Simulation summary

PET-MAD-S 1.6 (machine-learned potential) predicts that ScBSe3 (space group R-3c, No. 167) has a bulk modulus of 63 GPa.

DFT (r2SCAN) predicts that Cd3BeS2Te2 (space group P3m1) (at 6 GPa) has a volume of 24.6 Å³ per atom.

HSE06+D3(BJ) gives Sn2ZrS3Se3 (space group P3m1, No. 156) (-1% biaxial strain in the (0001) plane) a lowest optical phonon at the zone centre (negative if imaginary) of 24.37 cm⁻¹.

Experimentally, unstrained ZnP2 (P41212) has a band gap of 2.22 eV (4.2 K, indirect absorption edge). hybrid DFT (HSE06) predicts that zinc diphosphide (ZnP2) (space group Pna2_1, No. 33) (on the lattice of HgP2) has a computed band gap of 2.21 eV.

PET-MAD-S 1.6 (machine-learned potential) predicts that Ba4GeP (space group P4/mmm, No. 123) has a bulk modulus of 29 GPa.

DFT (r2SCAN) predicts that MoNi2Cu (space group P4/mmm) has a formation energy of 0.03 eV per atom.

LAK predicts that LaYGe2 (space group Amm2) has a volume of 25.9 Å³ per atom.

DFT-PBEsol predicts that GaMnV (space group I4mm, No. 107) has an elastic constant C13 of 144.0 GPa, an elastic constant C33 of 285.6 GPa, an elastic constant C44 of 93.70 GPa, a Poisson's ratio (Hill average) of 0.297, a longitudinal speed of sound in a polycrystal of 6.421 km/s and a transverse speed of sound in a polycrystal of 3.448 km/s.

PBEsol+U predicts that BiAlO3 (space group R-3c) has a volume of 10.7 Å³ per atom.

PET-OMat-S (machine-learned potential) gives B2 RuV a formation energy of -0.22 eV per atom.

DFT (r2SCAN) predicts that hcp cobalt (space group P6_3/mmc, No. 194) (-1% uniaxial strain along [1-100]) (remark: doubtful: the result may have an error that comes from the set-up or the analysis) has a lowest optical phonon at the zone centre (negative if imaginary) of -271.0 cm⁻¹.

hybrid DFT (HSE06) predicts that Ir3Mn (space group P4/mmm, No. 123) (remark: not the ground state) has a magnetic moment of 0.01 μB per atom.

WC predicts that Sc2BaTe4 (space group Cccm, No. 66) has a computed band gap of 1.50 eV.

MACE-MPA-0 (machine-learned potential) gives Cd2Mg2CsP3 (space group R-3m, No. 166) (remark: without LO-TO splitting) a highest zone-center phonon of 348 cm⁻¹.

HSE06+D3(BJ) gives AuBiOSe (space group P4/nmm) a computed band gap of 0.63 eV.

DFT (r2SCAN) gives MoTaAlC (space group P63mc) a volume of 13.8 Å³ per atom.